Simulation summary

At the PBE0 level, Na2Ta4O11 in #167 shows a calculated band-gap energy of 5.82 eV. As measured, it has a band gap of 4.1 eV (powder, UV-vis diffuse reflectance).
According to RPBE, thenardite-type Cd2SiO4 has an incompressibility of 92 GPa. In the lab, it shows a bulk modulus of 119.2 GPa (single crystal, 298 K, single-crystal X-ray diffraction in a diamond-anvil cell to 9.51 GPa).
At the r²SCAN0 level, Ba2CuTeO6 in C2/m shows an enthalpy of formation of -2.06 eV per atom.
At the PBE0 level, anatase TiO2 in #141 (remark: the highest of several in any direction) shows a zone-center LO phonon frequency of 888 1/cm.